Simulation summary

crystal	symmetry	case	method	remark	result	lab value
Ta₅Pt	Cmmm	-	r²SCAN+rVV10	-	mean density of states in a window of roughly ±0.2 eV centred on E_F 0.637 states/eV per atom	-
TiTa4	R-3m	-3.6% biaxial strain in the (0001) plane	HISS	-	mean density of states in a window of roughly ±0.2 eV centred on E_F 0.995 states/eV per atom; E_strained − E_unstrained 60.93 meV atom⁻¹; avg. in-plane stress (+ = tension) -15.60 GPa	-
ZrRu4Si3	P4/mmm	on the lattice of ZrRu4Al3	HSE06	-	mean density of states in a window of roughly ±0.2 eV centred on E_F 0.079 states/eV per atom	-
Ta₂WAl	P4/mmm	-	optB88-vdW	-	mean density of states in a window of roughly ±0.2 eV centred on E_F 0.567 states/eV per atom; average Fermi velocity 3.663 10⁵ m/s	-
Co₂In₃	P-3m1	-	PBEsol	-	mean density of states in a window of roughly ±0.2 eV centred on E_F 0.935 states/eV per atom; spin polarization around the Fermi energy -23.57 %; G_H 55.19 GPa; modulus of elasticity (Hill average) 142.8 GPa; c11 182.3 GPa; c12 91.91 GPa	-
ZrPtGa	P6₃/mmc	-	HISS+SOC	-	mean density of states in a window of roughly ±0.2 eV centred on E_F 0.483 states/eV per atom	-
ordered HfS₀.₅SeTe₀.₅	P3m1	uniaxial strain ∥ [11-20]: +0.75%	BEEF-vdW	-	mean density of states in a window of roughly ±0.2 eV centred on E_F 0.221 states/eV per atom; E_strained − E_unstrained 0.325 meV atom⁻¹; uniaxial stress (+ tensile, − compressive) 0.628 GPa	-
BaMgAg	P-6m2	-	r2SCAN	-	mean density of states in a window of roughly ±0.2 eV centred on E_F 0.700 states/eV per atom; average Fermi velocity 5.019 10⁵ m/s; Drude ħω_p (rms average over x, y and z) 4.171 eV; basal-plane Drude plasma energy ħω_p 4.560 eV; c-axis Drude plasma frequency 3.257 eV; direction-averaged ρλ 18.99 10⁻¹⁶ Ω m²	-
AgNiGaAl	P4mm	-	LDA	-	mean density of states in a window of roughly ±0.2 eV centred on E_F 0.256 states/eV per atom; average Fermi velocity 8.640 10⁵ m/s	-
Y₄CS₂	Cmmm	-	HSE03	-	mean density of states in a window of roughly ±0.2 eV centred on E_F 0.411 states/eV per atom	-
Sc₂NiAs	Amm2	biaxial ε_∥ = -1%, (001) plane	SCAN+rVV10	-	mean density of states in a window of roughly ±0.2 eV centred on E_F 0.517 states/eV per atom; average Fermi velocity 3.150 10⁵ m/s; E_strained − E_unstrained 3.555 meV atom⁻¹; avg. in-plane stress (+ = tension) -2.332 GPa	-
tin ditelluride	P6₃/mmc	-	vdW-DF3-opt2	-	mean density of states in a window of roughly ±0.2 eV centred on E_F 0.617 states/eV per atom	-
Cd4MnSeTe4	R3m	-	PBEsol	not the ground state	mean density of states in a window of roughly ±0.2 eV centred on E_F 0.020 states/eV per atom; spin polarization around the Fermi energy 60.94 %; maximum atom-resolved spin moment 4.361 Bohr magnetons	-
Bi2GeS	I-42d	-	HISS	-	mean density of states in a window of roughly ±0.2 eV centred on E_F 0.352 states/eV per atom	-
ZrTa₃Si₂	Fmm2	-	PBEsol	-	mean density of states in a window of roughly ±0.2 eV centred on E_F 0.586 states/eV per atom; G_H 126.2 GPa; modulus of elasticity (Hill average) 313.1 GPa; direction-averaged ρλ 13.61 10⁻¹⁶ Ω m²; Poisson's ratio from the Hill-averaged bulk and shear moduli 0.240; polycrystalline longitudinal sound velocity 5.638 km/s	-
Ti₂Cu₃Ga	R-3m	cell parameters taken from Sc₂Cu₃Ga	HSE06	-	mean density of states in a window of roughly ±0.2 eV centred on E_F 0.448 states/eV per atom; spin polarization around the Fermi energy -7.88 %; maximum atom-resolved spin moment 1.412 Bohr magnetons	-
TaInO₂	R-3m	-	r2SCAN	-	mean density of states in a window of roughly ±0.2 eV centred on E_F 0.435 states/eV per atom; average Fermi velocity 5.772 10⁵ m/s	-
Ca₂RhLiN	P4/mmm	cell parameters taken from Ca₂RhAgN	PBEsol	-	mean density of states in a window of roughly ±0.2 eV centred on E_F 0.509 states/eV per atom; Drude ħω_p (rms average over x, y and z) 4.128 eV; basal-plane Drude plasma energy ħω_p 2.678 eV; c-axis Drude plasma frequency 6.064 eV; direction-averaged ρλ 14.59 10⁻¹⁶ Ω m²; basal-plane resistivity scaling figure of merit (ρ_0λ) 31.32 10⁻¹⁶ Ω m²	-
TaNi	P4/nmm	(001) in-plane biaxial strain of +1.5%, no out-of-plane cell relaxation	r²SCAN+SOC	-	mean density of states in a window of roughly ±0.2 eV centred on E_F 0.527 states/eV per atom; average Fermi velocity 4.455 10⁵ m/s; E_strained − E_unstrained 9.631 meV atom⁻¹; avg. in-plane stress (+ = tension) 6.977 GPa	-
CrB-type niobium monoboride	-	biaxial ε_∥ = -1.6%, (001) plane	PBEsol	-	mean density of states in a window of roughly ±0.2 eV centred on E_F 0.226 states/eV per atom; average Fermi velocity 6.088 10⁵ m/s; E_strained − E_unstrained 11.20 meV atom⁻¹; avg. in-plane stress (+ = tension) -10.30 GPa	-
HfZr₄Ag	P4/mmm	-	PBEsol	-	mean density of states in a window of roughly ±0.2 eV centred on E_F 1.065 states/eV per atom; G_H 37.93 GPa; modulus of elasticity (Hill average) 101.5 GPa; c11 158.9 GPa; c12 52.87 GPa; c13 95.66 GPa	-
NbMoSeTe₃	P3m1	-	vdW-DF-C09	-	mean density of states in a window of roughly ±0.2 eV centred on E_F 0.595 states/eV per atom	-
LaIrZn	P-6m2	uniaxial strain ∥ [1-100]: +2.4%	HSEsol	-	mean density of states in a window of roughly ±0.2 eV centred on E_F 0.407 states/eV per atom; average Fermi velocity 4.912 10⁵ m/s; E_strained − E_unstrained -1.230 meV atom⁻¹; uniaxial stress (+ tensile, − compressive) -0.975 GPa	-
Nb₂S	P4/nmm	uniaxial strain ∥ [110]: +1%	rev-vdW-DF2	-	mean density of states in a window of roughly ±0.2 eV centred on E_F 0.650 states/eV per atom; E_strained − E_unstrained 1.095 meV atom⁻¹; uniaxial stress (+ tensile, − compressive) 2.210 GPa	-
L12 Fe3Ga	Pm-3m	+1.5% shear strain between [001] and [110]	r²SCAN+SOC	-	mean density of states in a window of roughly ±0.2 eV centred on E_F 0.406 states/eV per atom; maximum atom-resolved spin moment 2.553 Bohr magnetons; largest orbital moment magnitude on any atom 0.048 Bohr magnetons	unstrained Fe3Ga (Fm-3m): ordered moment 2.5 μB (for Fe)
LaAg	Cmcm	-	r2SCAN	-	mean density of states in a window of roughly ±0.2 eV centred on E_F 0.915 states/eV per atom; average Fermi velocity 2.997 10⁵ m/s; Drude ħω_p (rms average over x, y and z) 3.091 eV; direction-averaged ρλ 20.80 10⁻¹⁶ Ω m²	-
Hf₂PtNi	Amm2	-	HSE06	-	mean density of states in a window of roughly ±0.2 eV centred on E_F 0.446 states/eV per atom; average Fermi velocity 4.203 10⁵ m/s	-
CdPtSn₂O₆	Cmmm	uniaxial strain ∥ [001]: -0.75%	rVV10	-	mean density of states in a window of roughly ±0.2 eV centred on E_F 0.076 states/eV per atom	-
Sc₄Zn₃Si	R-3m	-	optPBE-vdW	-	mean density of states in a window of roughly ±0.2 eV centred on E_F 0.721 states/eV per atom	-
cobalt monosilicide	Pnma	uniaxial strain ∥ [010]: -0.5%	r2SCAN	-	mean density of states in a window of roughly ±0.2 eV centred on E_F 0.486 states/eV per atom	-
Mn₂Fe	C2/c	-	vdW-DF-cx	-	mean density of states in a window of roughly ±0.2 eV centred on E_F 1.105 states/eV per atom	-
TaMn₂	I4/mmm	-	MS-B86bl	-	mean density of states in a window of roughly ±0.2 eV centred on E_F 1.297 states/eV per atom; average Fermi velocity 2.693 10⁵ m/s	-